DFT results

AlNi2W in #225, at 4 GPa | GGA-PBEsol (remark: without LO-TO splitting) | highest optical phonon frequency at Γ: 320 1/cm
SiCO4 in P2, +1.5% biaxial strain in the (001) plane | GGA-PBEsol (remark: without LO-TO splitting) | highest optical phonon frequency at Γ: 1251 1/cm
SiGe in P3m1 | PET-OMAD-S (machine-learned potential) (remark: without LO-TO splitting) | highest optical phonon frequency at Γ: 473 1/cm; vs observed: Si0.5Ge0.5 (diamond-type random alloy, Fd-3m): highest zone-centre phonon 490 cm⁻¹ (film, 300 K, Raman scattering)
zinc blende InP, (001) biaxial strain, ε = -2% | GGA-PBEsol (remark: without LO-TO splitting) | highest optical phonon frequency at Γ: 310 1/cm; vs observed: InP (F-43m): highest zone-centre phonon 304 cm⁻¹ (at room temperature, by Raman scattering, on a single crystal)
SeSn, sheet, isotropic in-plane strain of +2% | PET-OMat-S (machine-learned potential) (remark: without LO-TO splitting) | highest optical phonon frequency at Γ: 198 1/cm
Cu2S in P43212 | r²SCAN (remark: without LO-TO splitting) | highest optical phonon frequency at Γ: 324 1/cm
6H-SZn | GGA-PBE (remark: without LO-TO splitting) | highest optical phonon frequency at Γ: 326 1/cm; vs observed: SZn (F-43m): highest zone-centre phonon 278 cm⁻¹ (at 16 K, by Raman scattering)
GaAlN2 in R-3m | GGA-PBEsol (remark: without LO-TO splitting) | highest optical phonon frequency at Γ: 755 1/cm
CO2 in P3221 | GGA-PBEsol (remark: without LO-TO splitting) | highest optical phonon frequency at Γ: 1177 1/cm; vs observed: CO2 (alpha-CO2 (cubic), Pa-3): highest zone-centre phonon 2344 cm⁻¹ (film, 65 K, infrared transmission spectroscopy)
In8S3Se3Te2 in #8 | PET-OMat-S+D3(BJ) (machine-learned potential) (remark: without LO-TO splitting) | highest optical phonon frequency at Γ: 272 1/cm
Ni2InGe in Fm-3m | MACE-MPA-0 (machine-learned potential) (remark: without LO-TO splitting) | highest optical phonon frequency at Γ: 167 1/cm
NbSe2, sheet, isotropic in-plane strain of -2.4% | r²SCAN (remark: without LO-TO splitting) | highest optical phonon frequency at Γ: 309 1/cm
Al4SbAs3 in P-43m | PW91 (remark: without LO-TO splitting) | highest optical phonon frequency at Γ: 377 1/cm
ReSTe in #186 | vdW-DF (remark: without LO-TO splitting) | highest optical phonon frequency at Γ: 345 1/cm
O3PbSr in #156 | MACE-MPA-0 (machine-learned potential) (remark: without LO-TO splitting) | highest optical phonon frequency at Γ: 488 1/cm
Sr2HfSnO6 in C2/m | GGA-PBE (remark: without LO-TO splitting) | highest optical phonon frequency at Γ: 757 1/cm
ordered GaP0.25As0.75 in #38, (001) biaxial strain, ε = +3% | r²SCAN (remark: without LO-TO splitting) | highest optical phonon frequency at Γ: 328 1/cm
CGe in #194 | rev-vdW-DF2 (remark: without LO-TO splitting) | highest optical phonon frequency at Γ: 841 1/cm
Pd2Si in #194 | PET-OMat-S (machine-learned potential) (remark: without LO-TO splitting) | highest optical phonon frequency at Γ: 321 1/cm
MgSc in Pm-3m, on the lattice of MgEr | MACE-MPA-0 (machine-learned potential) (remark: without LO-TO splitting) | highest optical phonon frequency at Γ: 196 1/cm
BaPd2Sb2 in P4/mmm, +2% biaxial strain in the (001) plane | CHGNet 0.3.0 (machine-learned potential) (remark: without LO-TO splitting) | highest optical phonon frequency at Γ: 164 1/cm
Al2GaN5Sc2 in #12 | PET-MAD-S 1.6+D3(BJ) (machine-learned potential) (remark: without LO-TO splitting) | highest optical phonon frequency at Γ: 760 1/cm
Cu5PdSn2 in #6 | SevenNet-0 (machine-learned potential) (remark: without LO-TO splitting) | highest optical phonon frequency at Γ: 193 1/cm
Al7Sn in #123 | r²SCAN (remark: without LO-TO splitting) | highest optical phonon frequency at Γ: 328 1/cm
zinc blende HgSe in #216, (001) biaxial strain, ε = -1.2% | r²SCAN (remark: without LO-TO splitting) | highest optical phonon frequency at Γ: 121 1/cm; vs observed: unstrained HgSe (F-43m): highest zone-centre phonon 132 cm⁻¹ (far-infrared reflectivity)
LaFeSi in P4/nmm | vdW-DF-cx (remark: without LO-TO splitting) | highest optical phonon frequency at Γ: 391 1/cm
ordered Zr0.5Ti0.5O2 in #65, +1.6% equibiaxial strain in (100), other strain components zero | GGA-PBEsol (remark: without LO-TO splitting) | highest optical phonon frequency at Γ: 751 1/cm; vs observed: unstrained Zr0.5Ti0.5O2 (alloy, Pbcn): highest zone-centre phonon 799 cm⁻¹ (Raman spectroscopy)
LaO in Fm-3m, on the lattice of NdO | PET-OMat-S (machine-learned potential) (remark: without LO-TO splitting) | highest optical phonon frequency at Γ: 348 1/cm
Pb2TiZrO6 in P4/mcc | SevenNet-l3i5 (machine-learned potential) (remark: without LO-TO splitting) | highest optical phonon frequency at Γ: 781 1/cm
V2Nb2MoC5 in R-3m | MACE-MPA-0 (machine-learned potential) (remark: without LO-TO splitting) | highest optical phonon frequency at Γ: 629 1/cm
N4PSc5 in #166 | GGA-PBE (remark: without LO-TO splitting) | highest optical phonon frequency at Γ: 589 1/cm
Cd3Ga2Pt3 in #25 | SevenNet-l3i5 (machine-learned potential) (remark: without LO-TO splitting) | highest optical phonon frequency at Γ: 278 1/cm